Computed values

NbWO<sub>4</sub> (Cmmm, orthorhombic), under biaxial strain of +1.6% in the (001) plane, other dimensions fixed | AM05 (remark: doubtful: the average over energy may be far from the value at the Fermi level itself, and can even change the other way) | density of states within about 0.2 eV of the Fermi level: 0.494 states/eV per atom
4H-ZnS (P6<sub>3</sub>mc, hexagonal), +1.6% (0001) biaxial strain | Stillinger-Weber (force field) | lowest optical phonon at the zone centre (negative if imaginary): 58.56 cm⁻¹
GeZn<sub>2</sub>O<sub>3</sub> (C2, monoclinic) | DFT (PBE) | theoretical band gap: 1.98 eV
KBiO<sub>3</sub> (R-3c, rhombohedral) | DFT (PBE) | energy of formation: -1.07 eV per atom
YPtBi (F-43m), +1.6% uniaxial strain along [001] | HSE03 | theoretical band gap: 0.00 eV
Fe<sub>3</sub>In (Pm-3m, cubic), in the unit cell of Pt<sub>3</sub>In | DFT (PBE) | net moment: 1.93 μB per atom
GaAlP2 (P3m1) | PBE+D3 (remark: without LO-TO splitting) | top optical phonon: 435 cm⁻¹
HfVMo2N4 (Pmm2) | r2SCAN meta-GGA | volume: 10.0 Å³ per atom
ordered Mg<sub>0.5</sub>Zn<sub>0.5</sub>O (R-3m, rhombohedral), under uniaxial strain of -3% in the [0001] direction, other dimensions fixed | rigid-ion Morse (force field) | energy relative to the unstrained cell: 8.895 meV/atom | uniaxial stress, positive in tension: -10.38 GPa
layered hexagonal ScN | HSE06 hybrid DFT | theoretical band gap: 1.44 eV [observed: ScN (Fm-3m): band gap = 0.9 eV]
GeS, ultrathin sheet, biaxially strained in plane by -0.75% | HSE06@PBE | theoretical band gap: 2.31 eV
MoPt<sub>2</sub> (Immm, orthorhombic), +2.4% (001) biaxial strain | DFT (PBE) | volume: 15.9 Å³ per atom [observed: unstrained MoPt2 (Immm): volume = 15.06 Å³/atom (diffraction)]